Simulation summary

Task: estimate the r2SCAN result for Ni3Sn-type Mn3Sn.
Answer: largest atomic moment 3.90 μB, magnetisation 0.00 T, size of the spin polarisation at Fermi level 0.00 % and lead of parallel spins over the best other order -37 meV per magnetic atom
In experiments on it, the ordered moment is 3 μB (hexagonal, AB-stacked breathing kagome, for Mn, neutron diffraction).

Task: estimate the r²SCAN+U result for Zn3MoO4 (P42/mmc).
Answer: largest atomic moment 2.05 μB, magnetisation 0.00 T and lead of parallel spins over the best other order -421 meV per magnetic atom